Simulation summary

With EAM (force field), we obtain for FePt3Ni8 in P2/m (remark: without LO-TO splitting) a top zone-centre optical mode of 285 1/cm.
Calculations on InGaAlSb3 in Cm (+3% uniaxial strain along [001]) with SevenNet-0 (machine-learned potential) yield a strain energy per atom of 2.916 meV/atom and a uniaxial stress (tension positive) of 0.991 GPa.
Calculations on LaMnNP in P4/nmm, tetragonal with DFT-LDA (remark: doubtful; without LO-TO splitting) yield a top zone-centre optical mode of 729 1/cm.
Calculations on Ba3SrPd4Te4 in C2 (+1.5% biaxial strain in the (010) plane, other dimensions held) with r²SCAN yield a mean nearest-neighbor separation of 2.990 Å, a shortest Te–X distance (X in the first shell) of 2.704 Å and a distance from Te to its farthest first-shell neighbor of 2.749 Å.
Calculations on Fe2Ir4GaAl in P4/mmm, tetragonal with r2SCAN+rVV10 (remark: without LO-TO splitting) yield a top zone-centre optical mode of 354 1/cm.
With r²SCAN, we obtain for Zr2GaSe4 in P2/m a V/N of 26.8 Å³ per atom.
Calculations on Ta3Ni2 in I4/mmm, tetragonal with GGA-PBEsol yield an elastic stiffness coefficient c33 of 293.2 GPa, an elastic stiffness coefficient c44 of 102.1 GPa and a ν (Hill average) of 0.370.
Calculations on Ti2SiMoC4 in P3m1, trigonal (-2% (0001) biaxial strain) with HSE yield a density of states within about 0.4 eV of the Fermi energy of 0.246 states/eV per atom.
Calculations on C14H8Fe2N6O4S4 in P-1, triclinic (under 6 GPa) with HSE06+D3 yield a calculated energy gap of 2.70 eV.
With OFR2, we obtain for In2AgSb in Amm2, orthorhombic (lattice fixed to that of In2AuSb) (remark: doubtful) a density of states within about 0.2 eV of the Fermi energy of 0.344 states/eV per atom.
With vdW-DF2, we obtain for Al4BP5 in R3m an enthalpy of formation of -0.63 eV/atom.
Experiment gives ScZn (Pm-3m) a volume of 18.80 Å³/atom (diffraction). Calculations on B2 ScZn in Pm-3m with CHGNet 0.3.0 (machine-learned potential) yield a V/N of 18.7 Å³ per atom.
With r2SCAN+D3(BJ), we obtain for BI3 in P63/m, hexagonal (under 8 GPa) a bulk modulus B of 47 GPa.
With GGA-PBEsol, we obtain for TaRhCoPt in Pmmm, orthorhombic a magnetocrystalline anisotropy energy (positive for an easy axis) of -0.020 meV/atom, a MAE per unit volume (positive for easy-axis anisotropy) of -0.232 MJ/m³, a M_orb for the most magnetic atomic species of 0.000 μ_B, a ν (Hill average) of 0.265, a longitudinal wave velocity of the polycrystalline aggregate of 5.500 km s⁻¹ and an isotropic aggregate V_S of 3.111 km s⁻¹.
With GGA-PBEsol, we obtain for 2H-LiTaS2 in P63/mmc, hexagonal (uniaxial strain ∥ [1-100]: -0.5%) (remark: doubtful) an electron effective mass of 0.46 m0.
With MACE-MPA-0 (machine-learned potential), we obtain for Pt2Cu3Au3 in P2/m, monoclinic an enthalpy of formation of -0.03 eV/atom.